[Stillinger-Weber (force field)] CdHgZnTe3 [Imm2]: volume per atom = 31.9 A^3/atom
[GFN1-xTB (tight binding)] SnSi3 [P3m1], uniaxial [11-20] strain of -1.6%: volume per atom = 23.9 A^3/atom
[MACE-MPA-0 (machine-learned potential)] GaSe [I4/mcm]: volume per atom = 24.3 A^3/atom; vs measured: GaSe (P63/mmc): volume 24.24 Å³/atom (diffraction)
[DFT (PBE)] MgLa2MoO6 [R-3]: average DOS within approximately ±0.2 eV of the Fermi level = 0.467 states/eV per atom, spin polarization P close to the Fermi level = 100 %